Calculations on V6O11F in P1 with r2SCAN+U yield an average electron effective mass of 2.30 m₀. Calculations on tetragonal CePdGa6 in #123 with r2SCAN yield a net magnetization of 0.13 μB/atom. When it is measured, the saturation moment per atom is 0.1375 μB (layered tetragonal, single crystal, in a saturating field, 2 K, SQUID magnetization). With r2SCAN, we obtain for orthorhombic Pd3Pt2Cu3 in #71 a calculated band gap including spin-orbit coupling of 0.00 eV. With r2SCAN, we obtain for hexagonal Ba3GaN3 in #176 a shear modulus G of 22.2 GPa, a Young modulus of 57.2 GPa, a Poisson ratio of 0.29, a ρ of 5.43 g/cm3, a bulk modulus of 43.0 GPa and a universal anisotropy of 0.18. Calculations on rhombohedral Ba4Pd3ThO12 in #166 with r2SCAN yield an ab-plane hole mass of 5.5 m₀ and a hole mass parallel to the c-axis of 3.3 m₀. Calculations on Y2Zn2Sn in Cmmm with r2SCAN yield a volume-normalized absorption cross section of a small nanosphere in water (400–700 nm) of 16 μm²/μm³ and a volume-normalized absorption cross section of a small nanosphere in water (700–1350 nm) of 6.7 μm²/μm³. With r2SCAN, we obtain for tetragonal FeGa4Al in #140 a ΔHf of -0.05 eV per atom. Calculations on C22H26CdN8O6 in P-1 with r2SCAN+rVV10 shifted to the HSE06 gap yield a refractive index at 34° from [001] at a wavelength of 589 nm of 1.62, a refractive index for 589 nm light polarised at an angle of 37° to the a-axis of 1.78 and a principal refractive index at 589 nm (54° from b) of 1.93. Calculations on tetragonal Pd5Ga2Sn in #140 with r2SCAN yield an average net Bader charge per Pd atom of -0.38 e, an average net Bader charge per Ga atom of 0.60 e and an average net Bader charge per Sn atom of 0.70 e. Calculations on tetragonal FeCo15Ni4 in #123 with r2SCAN yield a PDOS(EF) of iron 3d orbitals per eV per atom of Fe of 0.67, a PDOS(EF) of cobalt 3d orbitals per eV per atom of Co of 0.73 and a PDOS(EF) of nickel 3d orbitals per eV per atom of Ni of 0.66. With r2SCAN, we obtain for cubic Ca3Cu6Zn2 in #229 an ωp of 4.29 eV, a square root of the mean-square Fermi velocity of 5.05 ×10⁵ m/s and a ρ0λ product of 14.4 ×10⁻¹⁶ Ω m². Calculations on trigonal Eu3O(OH)4 in #164 with r2SCAN+rVV10 yield a net magnetization of 1.75 μB/atom. Calculations on monoclinic C20H19Br in #7 with r2SCAN+rVV10 yield a ΔHf of -0.01 eV per atom. With r2SCAN, we obtain for tetragonal Mg2CuZn in #123 a ΔHf of -0.07 eV per atom. With r2SCAN, we obtain for tetragonal Mn2RuRh9 in #123 a ρ × λ (worst axis) of 14.8 ×10⁻¹⁶ Ω m². With r2SCAN, we obtain for Ba3Ga2TiO8 in P-3m1 an electric field gradient (EFG) Vzz at gallium nuclei of -10.2 ×10²¹ V/m², an asymmetry parameter η of the Ga EFG tensor of 0.00, an absolute value of the nuclear quadrupole coupling constant of gallium of 42.0 MHz, a highest nuclear quadrupole resonance frequency of gallium of 21.0 MHz, an electric field gradient (EFG) Vzz at titanium nuclei of -0.62 ×10²¹ V/m² and an asymmetry parameter η of the Ti EFG tensor of 0.00.